Calculated properties

formula	symmetry	system	theory	result	measured
Ba2CuCrF8	Fmmm, no. 69	-0.75% biaxial strain in the (100) plane	PBE	atomic volume 17.3 Å3/atom	-
CuPt-ordered InGaSb2	-	-	PET-MAD-S 1.6 (machine-learned potential)	total-energy difference E − E(ordered P-4m2) 4.410 meV per atom	-
fcc Fe	Fm-3m	-	PBE	atomic volume 12.2 Å3/atom	volume = 11.58 Å³/atom (diffraction)
HfTi7Si8	Pmmm, no. 47	-	LDA	density of states within about 0.4 eV of the Fermi energy 0.574 states/eV per atom	-